DFT results

PBE+SOC run on rock salt ytterbium monoselenide finished: volume per atom = 24.7 A^3/atom [expt.: volume 22.67 Å³/atom (diffraction)]
SevenNet-l3i5 (machine-learned potential) run on scandium yttrium nitride Sc2YN3 (I4/mmm, No. 139) finished: incompressibility = 172 GPa
MACE-MPA-0 (machine-learned potential) run on rock salt titanium carbide, uniaxial [001] strain of +1% finished: volume per atom = 10.2 A^3/atom [expt.: unstrained TiC (Fm-3m): volume 10.13 Å³/atom (diffraction)]
PBE run on ordered Zr0.5Hf0.5N (P4/mmm, No. 123) finished: heat of formation = -1.87 eV per atom
LAK run on Zr3GeO8 (P-43m, No. 215) finished: elastic Debye temperature θD = 599.6 K
r2SCAN run on ordered W0.5Mo0.5Te2, free-standing 2D crystal, +2% uniaxial strain along the shortest lattice vector, other dimensions fixed finished: total energy per atom referenced to zero strain = 3.853 meV per atom, uniaxial stress (tension positive) = 1.683 N/m
PBEsol run on lithium silver indium telluride LiAgIn2Te4 (I-4, No. 82) finished: density = 5.434 g/cc, mean NN distance = 2.744 Å, unit-cell edge length a = 6.422 Å, unit-cell edge length c = 12.67 Å, average of the 4 shortest interatomic distances from the Te site = 2.769 Å
LDA run on WMo2 (P-3m1) finished: mean density of states in a window of roughly ±0.2 eV centred on EF = 0.560 states/eV per atom
LDA run on CdGe2SiTe5 (P3m1, No. 156), (0001) biaxial strain, ε∥ = -2.4%, ε⊥ = 0 finished: computed Eg = 0.00 eV
PBE run on Pb2GeSn (P3m1), at 2 GPa finished: computed Eg = 0.00 eV
LDA run on cubic germanium telluride (Fm-3m, No. 225) finished: computed smallest direct gap = 0.153 eV
rSCAN run on GeInSbTe4, sheet (remark: doubtful) finished: E_vac − E_VBM = 5.39 eV